[r2SCAN] BaAu4In2Al (#166): volume = 23.1 Å³/atom
[r²SCAN+rVV10] GaTa4Te4S4 (#216): volume = 24.4 Å³/atom
[r2SCAN] ScTiAs2 (#166): volume = 18.8 Å³/atom
[r2SCAN] TaMn4Ga (#216): volume = 13.3 Å³/atom
[r²SCAN+U+rVV10] Cs2CuPdCl6 (#139): volume = 24.8 Å³/atom
[r²SCAN+U] NiPd2F8 (#12): volume = 12.3 Å³/atom
[r²SCAN+rVV10] Ba3Ag2Zn2Sb4 (#164): volume = 30.3 Å³/atom
[r2SCAN] Heusler Ru2TiSn (Fm-3m): volume = 15.3 Å³/atom
[r2SCAN] Ca2ZrF8 (#121): volume = 13.8 Å³/atom
[r2SCAN] simple cubic As: volume = 19.8 Å³/atom; vs experiment: As (R-3m): volume 21.30 Å³/atom (4 K, diffraction)
[r2SCAN] Ba7Al3N2 (#10): volume = 34.2 Å³/atom
[r2SCAN] Ba2Pd6AuGe (#12): volume = 22.1 Å³/atom
[r²SCAN+rVV10] RbYbGaTe3 (#63): volume = 34.9 Å³/atom
[r2SCAN] RhZnGe (#139): volume = 14.9 Å³/atom
[r2SCAN] CuPdSe (C2/m): volume = 16.6 Å³/atom
[r²SCAN+U] Ba2Fe11Ge2O22 (#164): volume = 11.5 Å³/atom
[r²SCAN+U] KCrP2O7 (P21/c): volume = 13.0 Å³/atom
[r²SCAN+rVV10] ZrHTeBr (#160): volume = 21.2 Å³/atom
[r2SCAN] PdTe (#225): volume = 21.6 Å³/atom; vs experiment: PdTe (P63/mmc): volume 21.17 Å³/atom (diffraction)
[r2SCAN] NiPt9Zn2 (P4/mmm): volume = 14.6 Å³/atom
[r2SCAN] VFeB (#51): volume = 9.5 Å³/atom
[r2SCAN] Sr2CdPuO6 (#14): volume = 14.8 Å³/atom
[r²SCAN+rVV10] C4H6N4O8 (#2): volume = 9.7 Å³/atom; vs experiment: volume 10.52 Å³/atom (297 K, diffraction)
[r²SCAN+rVV10] K2BaSiTe4 (#121): volume = 35.8 Å³/atom